First-principles data

According to DFT-PBEsol, LuYO3 (R-3, #148) (remark: doubtful) has a directionally averaged hole effective mass (harmonic mean) of 2.399 m_0.
According to DFT-PBEsol, D022 Ni3W(100) surface (5.3 Å film) has a surface energy γ of 3.1 J m⁻².
According to DFT-r2SCAN, CuCa2F8(100) surface (C2/m, #12) (13.3 Å film) has a work function Φ of 7.4 eV.
Experiment gives Ta4SrO11 (P6322) a = 6.254, c = 12.332 Å (295 K, diffraction). At the DFT-r2SCAN level, Ta4SrO11 (P6_322, #182) shows a lattice constant a of 6.263 Å and a c-axis length of 12.36 Å.
According to SCAN+rVV10, a (100) film of NbPt (about 9 Å thick) has a work function Φ of 4.9 eV.
According to DFT-HSE06, a (010) film of Fe2CoPt3 (about 11 Å thick ({110} on the underlying tetragonal axes)) has a calculated energy band gap of 0.0 eV.
At the MACE-MPA-0 (machine-learned potential) level, Cu4Ag3 (R-3m, #166) (remark: without LO-TO splitting) shows a highest-frequency Γ mode without LO–TO splitting of 230 cm⁻¹.
According to HISS, OsScGe (P-62m, #189) has a DOS near E_F (about ±0.4 eV) of 0.125 states/eV per atom.
According to DFT-HSE06, PtY8P3Te4 (R-3m, #166) has a DOS near E_F (about ±0.4 eV) of 0.434 states/eV per atom.
According to DFT-r2SCAN, neutral antisite Sn on the Ag sublattice (SnAg) (10-fold site) in SnIn6Ag12 (R-3, #148) (38-atom cell) has a mean radial displacement of the defect's first coordination shell (positive outward) of 0.077 Å and a maximum atomic displacement in the host lattice of 0.198 Å.
At the DFT-PBEsol level, BiSn2Ag(001) surface (Cmcm, #63) (8.5 Å film) shows a calculated energy band gap of 0.0 eV.
According to DFT-r2SCAN, Pt2Ta(001) surface (Cmcm, #63) (4.7 Å film) has a DOS near E_F (about ±0.2 eV) of 0.647 states/eV per atom.
In experiments on undoped Bi0.5Na0.5TiO3 (rhombohedral perovskite, R3c), the band gap is 3.3 eV. At the DFT (LDA) level, a neutral Ti-site vacancy (VTi) in NBT (P4mm, #99) (40-atom cell) shows a calculated width of the largest electronic gap close to E_F of 2.088 eV and a calculated electronic gap between occupied and empty levels of 2.088 eV.
At the DFT-PBEsol level, As substituting for P (next to 4 Al) in GaAl5N4P2 (P3m1) (1 in 8) shows an energy of substitution of 0.8 eV.
At the r2SCAN+SOC level, Au6RhZr2(010) surface (C2/m, #12) (7.7 Å film) shows a work function Φ of 4.5 eV.
At the rVV10 level, a 2D sheet of Pt2SnTiSe8 (Cm, #8) (1 layer) shows a cleaving energy of 0.4 J m⁻².